Simulation summary

Formula & Symmetry & Case & Theory & Remark & Result & expt. \\
\hline
cubic BiAuNi2 & F-43m & - & MACE-MPA-0 (machine-learned potential) & - & heat of formation 0.31 eV/atom & - \\
triclinic Si2H7N3O2 & P-1 & - & r²SCAN+D3(BJ) & - & V/N 10.6 Å³ per atom & - \\
WPt5 & P-62m & - & PBEsol & - & V/N 15.0 Å³ per atom & - \\
trigonal TaTiS2Te2 & P3m1 & on the lattice of ZrTaS2Te2 & r²SCAN+D3(BJ) & - & average nearest-neighbor distance 2.579 Å; average nearest-neighbor distance at the 3-coordinate Ti site 2.427 Å & - \\
tetragonal GaPt4Sc5 & P4/mmm & - & LDA & doubtful & density of states within about 0.2 eV of the Fermi energy 0.610 states/eV per atom & - \\
monoclinic C7H8N4Te & P21 & -2% biaxial strain in the (010) plane & MACE-MPA-0+D3(BJ) (machine-learned potential) & - & ΔE vs. the undeformed cell 0.781 meV per atom; average in-plane normal stress (+ tensile, − compressive) -0.537 GPa & - \\
CuMo8 & I4/mmm & +1% uniaxial strain along [110] & MS0 & - & V/N 15.2 Å³ per atom & - \\
trigonal Te & P3121 & - & PBEsol+D3 & doubtful: it relaxed to a cell whose proportions differ from the given one's by over 8% & V/N 31.2 Å³ per atom & volume = 33.94 Å³/atom (diffraction) \\
rhombohedral Pb4SnSe5 & R-3m & -2.4% uniaxial strain along [1-100] & PBEsol & - & ΔE vs. the undeformed cell 2.560 meV per atom; σ (uniaxial, tension positive) -1.200 GPa & - \\
tetragonal AgH4WNSe4 & I-4 & on the lattice of AgH4WNS4 & HSE06+D3 & - & average nearest-neighbor distance 1.760 Å; mean radius of the first coordination shell around the selenium site 2.325 Å & - \\
trigonal Al3Pt2 & P-3m1 & -1.2% uniaxial strain along [0001] & r2SCAN & - & V/N 15.8 Å³ per atom & - \\
monoclinic PdPtSi2 & P21/m & - & r2SCAN & - & minimum distance from Pd to its nearest neighbors 2.425 Å; longest center-to-vertex distance in the Pd coordination polyhedron 2.904 Å & - \\
hexagonal Co7Pt & P-6m2 & - & PBEsol & - & D_calc 11.39 g/cm3; average nearest-neighbor distance 2.458 Å; lattice parameter a 5.034 Å; c lattice constant 4.035 Å; average nearest-neighbor distance at the 12-coordinate Co site 2.500 Å & - \\
B20 CrGe & - & +1.5% uniaxial strain along [111] & PBEsol & - & density of states within about 0.2 eV of the Fermi energy 0.971 states/eV per atom; degree of spin polarisation around EF 30.24 %; largest atomic spin magnetic moment 0.839 Bohr magnetons; ΔE vs. the undeformed cell 2.280 meV per atom; σ (uniaxial, tension positive) 3.726 GPa & - \\
tetragonal Be2GeSiBi4 & I-4 & - & HSE06 & doubtful & calculated band gap 0.22 eV & - \\
tetragonal PtVNb2 & P42/mmc & spins alternating (100) planes & r2SCAN & doubtful: it includes the strain energy of another functional's geometry & relative energy vs. FM start 13.82 meV per V atom & - \\
C10H10Cl2HgN6O2 & P-1 & - & DD-RSH-CAM & - & calculated direct band gap 5.673 eV & - \\
rhombohedral Ag2CaLi2As2 & R-3m & +1.5% uniaxial strain along [0001], other dimensions held & r2SCAN & - & average nearest-neighbor distance 2.699 Å; minimum distance from Ag to its nearest neighbors 2.596 Å; longest center-to-vertex distance in the Ag coordination polyhedron 2.744 Å & - \\
C5H6N2S5 & P-1 & - & r²SCAN+D3(BJ)-ATM & - & lowest q = 0 optical phonon frequency ν_opt (minus sign if imaginary) 35.94 cm-1 & - \\
orthorhombic Nb2HfP & Cmcm & - & MACE-MPA-0 (machine-learned potential) & - & V/N 17.2 Å³ per atom & - \\
tetragonal Ru3Nb & I4/mmm & -1.2% uniaxial strain along [001] & optB88-vdW & - & density of states within about 0.2 eV of the Fermi energy 1.112 states/eV per atom; mean Fermi velocity ⟨vF⟩ 4.285 10⁵ m/s; ΔE vs. the undeformed cell 1.980 meV per atom; σ (uniaxial, tension positive) -2.997 GPa & - \\
orthorhombic Au3AgPd2Cr2 & Fmmm & - & BEEF-vdW & - & net spin moment 1.08 μB per atom & - \\
tetragonal SnRhTa4 & I422 & - & WC & - & density of states within about 0.2 eV of the Fermi energy 0.850 states/eV per atom & - \\
Tl2RuCl2Br4 & C2/m & - & PBEsol & - & V/N 27.0 Å³ per atom & - \\
cubic TcRb3H6 & Fm-3m & - & HLE17 & - & calculated band gap 0.00 eV & - \\
Fr8Pd4Bi3Sb & Imm2 & - & PET-MAD-S 1.6 (machine-learned potential) & without LO-TO splitting & highest optical phonon frequency at Γ 200 cm-1 & - \\
K2NiH4 & I4/mmm & - & AM05 & - & heat of formation -0.18 eV/atom & - \\
rhombohedral TlHf2N & R3m & - & TM & doubtful: it includes the strain energy of another functional's geometry & heat of formation -1.02 eV/atom & - \\
Pt3AgNi4 & P2/m & - & PET-OMat-S (machine-learned potential) & - & heat of formation 0.01 eV/atom & - \\
trigonal HgCdSTe & P3m1 & +1.5% biaxial strain in the (11-20) plane, other dimensions held & LDA & - & calculated band gap 0.00 eV & - \\
tetragonal GaInCu2Pt4 & P4/mmm & - & r2SCAN & - & heat of formation -0.40 eV/atom & - \\
monoclinic Mn2Al7 & C2/m & - & PBEsol & - & net spin moment 0.33 μB per atom & - \\